Computed values

- SiC: 4H-SiC with 3 C, 1 P and 1 H added, and 1 Si removed, in charge state +1, structure 4901ad: PBEsol energy referenced to the starting point -0.16 eV
- cubic perovskite KTO: G0W0@r2SCAN (with r2SCAN's spin-orbit coupling added) calculated minimum direct band gap (G0W0+SOC) 4.40 eV, calculated Eg,dir − Eg (G0W0+SOC) 0.65 eV
- La₄Sn [#87], (121) facet: r2SCAN+rVV10 γ_surf 0.87 J/m^2
- Pt₂CdZn [#123], (102) facet: GGA-PBE γ_surf 1.13 J/m^2
- LiBeN [#166]: r²SCAN decomposition energy ΔEd (compound minus competing phases) 32 meV per atom
- rock-salt calcium sulphide [#225]: r²SCAN shear modulus G 43 GPa, tensile modulus 105 GPa
- lead(II) chloride [#129]: HSE06+D3 formation enthalpy -1.27 eV per atom; vs measured: PbCl2 (Pnma): formation enthalpy -85.9 kcal/mol (single crystal, 298 K, emf)
- TlPb₂O₂Br [#129]: HSE06+D3 formation enthalpy -0.95 eV per atom
- TaOAt₂ [#12]: HSE06+D3 magnetization M 0.00 μB/atom
- Bi₂MgZrO₆ [#146], element: O, temperature: 1200, vacancies: 2: PET-MAD corrected by r2SCAN, by classical dynamics (remark: an upper limit) base-10 logarithm of the oxygen tracer diffusivity D* (or its upper bound) at 1200 K and 2% vacancies on the O sublattice, by MD using a DFT-corrected machine-learning potential -6.16 cm²/s, log₁₀ of the 1200 K O ionic conductivity σ (O vacancy fraction 2%, may be an upper limit) -0.66 log₁₀ of S/cm
- Dy₂MgPd₂ [#127]: r²SCAN (remark: 4f moments left out) magnetization M 0.00 μB/atom
- YInF6 [R-3]: r2SCAN+rVV10 D_calc 4.30 g/cm^3, decomposition energy ΔEd (compound minus competing phases) 82 meV per atom, cohesive energy 5.15 eV per atom
- CaSnS₃ [#15]: HSE calculated direct band gap 2.41 eV; vs measured: CaSnS3 (orthorhombic, Pnma): band gap 1.72 eV (film)
- AcBO₃ [#11]: r2SCAN+rVV10 magnetization M 0.00 μB/atom
- TbNiSi2 [Cmcm]: r²SCAN D_calc 7.03 g/cm^3, decomposition energy ΔEd (compound minus competing phases) -31 meV per atom, D(EF) 0.35 per eV per atom
- calcite-type aluminum orthoborate [#167]: r²SCAN formation enthalpy -2.96 eV per atom
- LaGaBr₄Cl₂ [#3]: HSE magnetization M 0.00 μB/atom
- YPt₂Pb [#194]: r²SCAN magnetization M 0.00 μB/atom
- Pt Σ11(113) with Bi: PBE specific grain-boundary energy 0.061 J/m^2, E_seg (weakest-bound solute) -0.656 eV, grain-boundary expansion eGB 0.745 Å
- vacancy-ordered double perovskite cesium hexachlorotellurate [#225], Hᵢ: r2SCAN+rVV10, against HSE06's band edges interstitial hydrogen donor depth EC − ED 1.44 eV, EA − EV 2.08 eV, depth ΔE of the deepest defect level from the closer of Ec and Ev 1.44 eV
- Ca₂ZnN₂ [#139], V_{N}⁰, N-rich: r2SCAN+rVV10 formation energy 2.07 eV
- Cu Σ5(310) with C: PBE ideal work of separation 2.35 J/m^2, solute segregation energy -0.773 eV per solute, E_seg (weakest-bound solute) -0.773 eV, grain-boundary expansion eGB 0.477 Å
- UAu2Si2 [I4/mmm]: r²SCAN max. atomic moment 2.59 μ_B, absolute DOS spin polarization at EF 34 %; vs measured: ordered moment 0.9 μB (for U, give or take 0.1, in an up-up-down pattern of equal moments, at 2 K, by neutron diffraction and magnetisation, on a single crystal)
- LiBiCr₂O₈ [#5]: r2SCAN+rVV10 D_calc 4.68 g/cm^3, decomposition energy ΔEd (compound minus competing phases) -6 meV per atom, cohesive energy 4.71 eV per atom